PBE predicts that TiTaNbCo9 [Amm2] (-1% uniaxial strain along [100]) has a unit-cell parameter a of 3.584 Å, a b-axis lattice constant of 5.122 Å, a c-axis lattice parameter of 15.37 Å, a ⟨d_NN⟩ of 2.538 Å, a minimum first-shell coordination distance d_min of Co of 2.524 Å and a longest Co bond length in the first coordination shell of 2.593 Å.

rev-vdW-DF2 gives ScGe2SbTe5 [P3m1] a harmonic mean of the directional hole effective masses of 0.131 m_0.

GW (G0W0 from PBE) predicts that SnSSe [P63mc] (+0.8% biaxial strain in the (0001) plane) has a calculated band gap E_g of 1.11 eV. In the lab, SnSSe (alloy, P-3m1) shows a band gap of 1.59 eV (nanostructure, diffuse reflectance).

PBEsol gives NiCdTi2O6 [R3] a formation energy from the elements of -2.24 eV/atom.

PBE+D4 predicts that Ga3InTe4 [P3m1] (remark: doubtful) has a D(E) averaged from about 0.2 eV below to about 0.2 eV above E_F of 0.019 states/eV per atom.

SCAN predicts that W3Ta3C5 [Cm] has a D(E) averaged from about 0.4 eV below to about 0.4 eV above E_F of 0.360 states/eV per atom.

r2SCAN gives TbAs (terbium arsenide) [I4/mmm] (on the lattice of TbP) a calculated band gap E_g of 0.00 eV.

LDA gives BN (boron nitride) [Fmm2] (remark: doubtful: it includes the strain energy of another functional's geometry) a formation energy from the elements of -1.54 eV/atom. Measurements on BN (hexagonal, P63/mmc) find a formation enthalpy of -254.4 kJ/mol, or -1.318 eV/atom (298 K).